Calculated properties

| formula | space group | system | functional | remark | result | experiment |
|---|---|---|---|---|---|---|
| In₃GaAl₂As₆ (indium gallium aluminum arsenide) | P3m1, No. 156 | neutral Ga-on-As antisite defect (GaAs) (site 2 of 6), simulation box of 36 atoms | r2SCANh | doubtful: the moment doesn't fit the electron count, so bands are partly filled on this k-mesh | calculated energy gap between occupied and unoccupied states 0.000 eV; net spin magnetisation per cell 1 μB; highest spin moment of any atom 0.158 μB | - |
| beta-InSe | - | - | HSEsol | - | calculated minimum direct band gap 1.048 eV | band gap = 1.27 eV (300 K, optical absorption) |
| CoB (cobalt boride) | Pnma, No. 62 | (100) face, 5.2 Å thick film | DFT (PBE) | - | surface energy 3.0 J/m² | - |
| Si3GeSn2 | P3m1 | P substituting for Sn (next to 4 Si), 25% P | PW91 | doubtful | electronic density of states near the Fermi level (within about 0.4 eV) 0.156 states/eV per atom | - |
| ZrSnSe₄ (zirconium tin selenide) | P2/m, No. 10 | - | rev-vdW-DF2 | - | electronic density of states near the Fermi level (within about 0.2 eV) 0.242 states/eV per atom | - |
| beta-tin-type InSb | I-4m2 | (100) surface, 8.7 Å film | DFT (PBEsol) | - | calculated band gap 0.0 eV | bulk InSb (sphalerite, F-43m): band gap = 0.17 eV (300 K, direct) |
| C49 HfSi2 | Cmcm | neutral O interstitial, 30-atom cell | DFT (PBEsol) | - | electronic density of states near the Fermi level (within about 0.4 eV) 0.252 states/eV per atom | - |
| GeSb₂Te₄ | R-3m, No. 166 | neutral Te-on-Sb antisite defect (TeSb), simulation box of 28 atoms | DFT (r2SCAN) | - | mean radial displacement of the defect's first coordination shell (positive outward) 0.047 angstrom; maximum host-atom displacement 0.178 angstrom | - |